DFT results

Formula	Symmetry	Case	measured	Theory	Remark	Result
RhMnGe	Pnma, #62	-	-	r²SCAN	-	magnetization M 1.31 μ_B/atom
ScNiIn	Pmma	-	-	r²SCAN	-	mass per unit volume 6.81 g/cm3; energy above the convex hull of competing phases 1 meV per atom; E_coh 4.21 eV per atom; Fermi-level density of states 0.72 per eV per atom
Dy15AsO24	P1	-	-	derived from HSE06, and from the study of self-trapping (r2SCAN, with the carrier's self-interaction removed), with any spin-orbit correction	4f levels left out	calculated energy gap, corrected for any spin-orbit coupling, minus the depth of the self-trapped hole (STH) state measured from the VBM 2.21 eV
Mo4TaC5	P6_3/mmc, #194	single oxygen impurity atom	-	r²SCAN	-	C-site substitutional solution enthalpy of O -2.51 eV; enthalpy of solution of O substituting for C at the solubility limit 1.35 eV; misfit volume of substitutional oxygen on the carbon sublattice 0.0 Å3
CuRu3K2P4	P-4m2, #115	-	-	r²SCAN	-	G 29 GPa; Young's modulus 73 GPa
orthorhombic Cu2BaSe2	-	(201) surface plane	-	r²SCAN	-	surface formation energy 0.54 J/m2
Li2Ti4N5	P-3m1	-	-	r²SCAN	-	V/N 9.1 Å3/atom
Zr3CaC2N2	R-3m, #166	(01-18) surface plane	-	r²SCAN	on (01−18), nearest to Ca and N	dissociation barrier of adsorbed NH3 (r2SCAN) 0.45 eV; NH3 dissociation TS energy (r2SCAN) -0.26 eV; r2SCAN dissociative adsorption energy of NH3 (adjacent fragments) -0.92 eV
RuSi64	P-43m, #215	interstitial hydrogen atom	-	r²SCAN	-	binding energy of an extra hydrogen atom to the host lattice -0.67 eV; excess volume of the cell with one added H atom over the pristine cell 3.3 Å3; ΔM_tot of the cell on adding one H atom 1 μB
Ge2Si3	P41212	-	-	r2SCAN+rVV10	-	magnetization M 0.00 μ_B/atom
Sc5Ge2S3	C2/m, #12	-	-	r²SCAN	-	mass per unit volume 4.06 g/cm3; energy above the convex hull of competing phases -6 meV per atom; E_coh 5.36 eV per atom; Fermi-level density of states 0.21 per eV per atom
Ni18Ca4Sr	R3m, #160	-	-	r²SCAN	-	mass per unit volume 6.32 g/cm3; energy above the convex hull of competing phases 51 meV per atom; E_coh 4.12 eV per atom; Fermi-level density of states 0.69 per eV per atom
distrontium germanide	P-62m, #189	(10-10) surface plane	-	r²SCAN	-	surface formation energy 0.53 J/m2
sodium strontium orthoborate	P2_1/c, #14	-	-	HSE06	-	calculated minimum direct band gap 5.68 eV; calculated E_gap with SO coupling 5.68 eV
Th2CdZnAs2N2	P2/m	-	-	r2SCAN+rVV10	-	magnetization M 0.00 μ_B/atom
KSbO2	C2/c, #15	-	-	r2SCAN+rVV10	-	calculated VBM–CBM gap 2.15 eV
GaBe2CuSe4	I-42m, #121	(110) surface plane	-	r²SCAN	-	surface formation energy 0.48 J/m2
Ti6FeN4	Cmcm, #63	-	-	HSE06	-	calculated VBM–CBM gap 0.00 eV
Ba7Cd2Te8	R-3m	-	-	r2SCAN+rVV10	-	bulk modulus B 32 GPa
RePTe	Pmn2_1, #31	-	-	r2SCANh	-	calculated minimum direct band gap 0.42 eV; mass per unit volume 10.29 g/cm3
Cu2IrLa4Si3HBr	R3m, #160	(0001) surface plane	-	r²SCAN	-	surface formation energy 0.27 J/m2
Nd2Cu(SO4)2(TeO3)2	P-1	-	volume 14.09 Å³/atom (298 K, diffraction)	r2SCAN+U	-	V/N 14.2 Å3/atom
Ir3PtSn4	P21/c	-	-	r²SCAN	-	E_form -0.35 eV per atom
CdNaAs7O18	R3m, #160	(10-14) surface plane	-	r2SCAN+rVV10	may be polar	surface formation energy 1.04 J/m2